Computed values

In experiments on TiIrGe (Pnma), the band gap is 0 eV (a metal, no gap). TiIrGe (P6₃/mmc, #194) was studied in r²SCAN+D3(BJ)+SOC, where its computed band-gap energy equals 0.0 eV.
Measurements on unstrained VPt3 (phase not stated) find an ordered moment of 1 μB (for V, 1.7 K, atomically ordered). Within HSE06 hybrid DFT, TiAl3-type VPt₃ (+3% equibiaxial strain in (100)) is found to have an electronic density of states near the Fermi level (within about 0.2 eV) of 0.466 states/eV per atom, a spin polarization near the Fermi level of 40.22 %, a largest local spin magnetic moment μ_spin of 1.569 μ_B, a strain energy of 40.70 meV/atom and a mean biaxial stress (tension positive) of 6.763 GPa.
Within r2SCAN meta-GGA, Ti₃CuAl₂ (P3m1, #156) is found to have a c-axis resistivity–mean free path product of 48.20 10⁻¹⁶ Ω m².
Within PBEsol+SOC, Ti₆Zn₄AlCd (C2/m, #12) is found to have an electronic density of states near the Fermi level (within about 0.4 eV) of 0.999 states/eV per atom, a largest local spin magnetic moment μ_spin of 0.173 μ_B, a maximum absolute local orbital moment of 0.003 μ_B and an enthalpy of mixing ΔH_mix from the Cmmm end members Ti₃Zn₂Cd and Ti₃Zn₂Al of -0.085 meV/atom.